Computed values

formula & symmetry & theory & mean atomic volume [Å³/atom] & experiment \\
\hline
Fe2VSn & Fm-3m & r2SCAN0 & 15 & volume = 13.23 Å³/atom (diffraction) \\
CuAlTe2 & I-42d & HSE06+D3 & 26 & - \\
CdI2-type GeI2 & P-3m1 & SCAN & 37 & GeI2 (P-6m2): volume = 32.94 Å³/atom (diffraction) \\
Mg3Sb2 & P-3m1 & optB86b-vdW & 26 & volume = 26.18 Å³/atom (diffraction) \\
orthorhombic ZnSb & - & vdW-DF2 & 30 & volume = 24.41 Å³/atom (diffraction) \\
BaSm2Ti4O12 & Pm & HSEsol & 12 & - \\
tetragonal PtS & - & r2SCAN+D4 & 18 & volume = 18.36 Å³/atom (diffraction) \\
rhombohedral FeBiO$_3$ & R3c, no. 161 & r2SCAN+D4 & 12 & volume = 12.40 Å³/atom (10 K, diffraction) \\
Cr3Si-type AlNb$_3$ & - & PBE & 18 & - \\
HgYCsSe$_3$ & Cmcm, no. 63 & PBE & 33 & volume = 30.65 Å³/atom (153 K, diffraction) \\
gurimite (V$_2$Ba$_3$O$_8$) & - & LAK & 16 & volume = 15.79 Å³/atom (diffraction) \\
rutile SnO$_2$ & P4$_2$/mnm, no. 136 & PBEsol, at 300 K with vibrations, on the crystal relaxed again in that & 12 & volume = 11.92 Å³/atom (diffraction) \\
Cr$_{23}$C$_6$ & Fm-3m, no. 225 & MACE-MPA-0 (a learned potential that was trained on PBE), at its own relaxed structure and not DFT's & 10 & volume = 10.41 Å³/atom (diffraction) \\
Ba2V4Te3O18 & C2/c & HSE06+D3 & 15 & volume = 15.09 Å³/atom (293 K, diffraction) \\
RbH2PO4 & I-42d & RPBE & 15 & RbH2PO4 (Fdd2): volume = 13.04 Å³/atom (diffraction) \\
cubic Laves phase Ir$_2$Gd & - & MACE-MPA-0 (a learned potential that was trained on PBE), at its own relaxed structure and not DFT's & 18 & volume = 17.93 Å³/atom (diffraction) \\
FePS$_3$ & C2/m, no. 12 & RPBE & 26 & volume = 19.73 Å³/atom (diffraction) \\
Be2C & Fm-3m & HSE06+D3 & 6 & volume = 6.77 Å³/atom (diffraction) \\
tetragonal CsPb2Br5 & I4/mcm & revPBE & 41 & - \\
body-centered cubic V & - & r2SCAN0 & 14 & volume = 13.85 Å³/atom (diffraction) \\
Hf$_2$La$_2$O$_7$ pyrochlore & - & HSEsol & 14 & - \\
B20 CrSi & - & PBE0 & 13 & volume = 12.33 Å³/atom (diffraction) \\
USi$_3$ & Pm-3m, no. 221 & BEEF-vdW & 16 & volume = 16.36 Å³/atom (diffraction) \\
P$_2$Se$_5$ & P2$_1$/c, no. 14 & revPBE+D3 & 23 & volume = 26.97 Å³/atom (295 K, diffraction) \\